Calculated properties

r2SCAN+rVV10 predicts that K₅AlTe₄ [Pmmn, orthorhombic] has a V/N of 44.1 Å³ per atom.
DFT (PBE) predicts that YMg₂Si [Cmcm, orthorhombic] has a V/N of 22.2 Å³ per atom.
r2SCAN+U gives RaBaFeTeO₆ [C2/m, monoclinic] a V/N of 14.7 Å³ per atom.
r2SCAN+U predicts that Fe₂O₃ [C2, monoclinic] has a V/N of 11.0 Å³ per atom. Experimentally, Fe2O3 (R-3c) has a volume of 10.04 Å³/atom (diffraction).
r2SCAN meta-GGA predicts that ZrNbC₂ [I4₁/amd, tetragonal] has a V/N of 12.1 Å³ per atom.
r2SCAN meta-GGA gives LiVO₃ [C2/c, monoclinic] (spin polarisation off) a V/N of 10.1 Å³ per atom.
r2SCAN+rVV10 gives Ag₃SbTe₃ [Cc, monoclinic] a V/N of 28.3 Å³ per atom.
rev-vdW-DF2 gives MgSn₂F₆ [R3, rhombohedral] a V/N of 16.5 Å³ per atom.